First-principles data

MACE-MPA-0 (machine-learned potential) run on VO [P4/nmm], +2.25% shear strain between [100] and [001] (remark: doubtful: it relaxed to a cell whose proportions differ from the given one's by over 8%) finished: lowest ω_opt(Γ) (< 0 if imaginary) = 78.82 cm^-1
r2SCAN meta-GGA run on SrCa3Au4P4 [No. 12] finished: highest Γ-point phonon frequency of the simulation cell = 321.1 cm^-1, mixing energy relative to SrAuP and CaAuP in the P63/mmc structure = 5.013 meV/atom
r2SCAN meta-GGA run on CuAg3Si2Se6 [No. 1] finished: volume = 24 Å3/atom
DFT (PBEsol) run on Ti2TaMoNb2C6 [No. 5], -1.5% biaxial strain in the (001) plane finished: lowest ω_opt(Γ) (< 0 if imaginary) = 113.3 cm^-1
MACE-MPA-0 (machine-learned potential) run on PtAu2Zn [No. 123] (remark: without LO-TO splitting) finished: highest phonon wavenumber at q = 0 (without LO–TO splitting) = 152 cm^-1
Tersoff (force field) run on α-cristobalite SiO2 [P41212], +0.5% biaxial strain in the (001) plane finished: volume = 15 Å3/atom [observed: unstrained SiO2 (P41212): volume 14.36 Å³/atom (301 K, diffraction)]
DFT (PBEsol) run on VRu2Zn [P4/mmm], at 8 GPa finished: volume = 13 Å3/atom
HSE06+D3 run on orthorhombic Sb2Se3 [Pnma], -1% biaxial strain in the (010) plane finished: volume = 27 Å3/atom [observed: unstrained Sb2Se3 (Pnma): volume 27.09 Å³/atom (diffraction)]